First-principles data

Task: estimate the r2SCAN result for Sr3Ge2O7 (I4/mmm).
Answer: average volume per atom 12.1 A^3/atom

Q: What does r2SCAN give for HfZr5C6 (C2/m)?
A: The average volume per atom is 13.0 A^3/atom.

Q: What does r²SCANh give for ε-bismuth oxide?
A: The average volume per atom is 18.1 A^3/atom.
In experiments on it, the volume is 17.62 Å³/atom (293 K, diffraction).

Q: What does r2SCAN give for MnPdGe (Pnma)?
A: The average volume per atom is 15.5 A^3/atom.
Measurements on MnPdGe (P-62m) find a volume of 15.17 Å³/atom (diffraction).

Task: estimate the r2SCAN result for Mg15Al (P-6m2).
Answer: average volume per atom 22.1 A^3/atom

Task: estimate the r²SCAN+rVV10 result for Sr3Pd3Sn (Cmcm).
Answer: average volume per atom 25.9 A^3/atom

Task: estimate the r2SCAN result for Fe5Ni6Ge (P4/mmm).
Answer: average volume per atom 11.3 A^3/atom

Task: estimate the r2SCAN result for Lu2IrGa8 (P4/mmm).
Answer: average volume per atom 17.8 A^3/atom

Task: estimate the r2SCAN result for AgMg7V8O16 (P-1).
Answer: average volume per atom 9.8 A^3/atom

Q: What does vdW-DF3-opt2 give for Pb3TeSe2 (P-3m1)?
A: The average volume per atom is 30.9 A^3/atom.

Task: estimate the r2SCAN result for La2Ni3Rh (R-3m).
Answer: average volume per atom 16.8 A^3/atom

Task: estimate the r²SCAN+rVV10 result for Ca3Si2O6(OH)2·2H2O (Cc).
Answer: average volume per atom 10.0 A^3/atom
Measurements on it find a volume of 10.23 Å³/atom (diffraction).

Q: What does r2SCAN give for yttrium pyrogermanate (Y2Ge2O7) (P-1)?
A: The average volume per atom is 12.7 A^3/atom.
In experiments on Y2Ge2O7 (P41212), the volume is 13.02 Å³/atom (diffraction).

Q: What does r2SCAN give for La2Mg2GeO7 (P-421m)?
A: The average volume per atom is 14.3 A^3/atom.

Q: What does r2SCAN give for ScH (Fm-3m)?
A: The average volume per atom is 11.7 A^3/atom.

Task: estimate the r2SCAN result for Sc6Se2S (P21/c).
Answer: average volume per atom 20.9 A^3/atom

Task: estimate the r2SCAN result for Ca2Ir3O8 (C2/m).
Answer: average volume per atom 13.0 A^3/atom

Task: estimate the r2SCAN result for Zn16Hf7WO32 (C2/m).
Answer: average volume per atom 12.7 A^3/atom

Q: What does r2SCAN give for Sn2MoO6 (P42/mnm)?
A: The average volume per atom is 11.9 A^3/atom.

Q: What does HSE06 give for Sr7CdAl12O24Se2 (R3m)?
A: The average volume per atom is 17.3 A^3/atom.

Task: estimate the r2SCAN result for In7GeIrO8 (F-43m).
Answer: average volume per atom 15.4 A^3/atom

Task: estimate the r2SCAN result for aluminum tantalate (AlTaO4) (Cmmm).
Answer: average volume per atom 10.3 A^3/atom
When AlTaO4 (C2/m) is measured, the volume is 11.73 Å³/atom (diffraction).

Q: What does r²SCAN+rVV10 give for Zn2Ni(BC4N4)3(CN)4 (P3m1)?
A: The average volume per atom is 15.7 A^3/atom.

Q: What does r²SCAN+U give for CoTiAs2O6 (C2/c)?
A: The average volume per atom is 13.0 A^3/atom.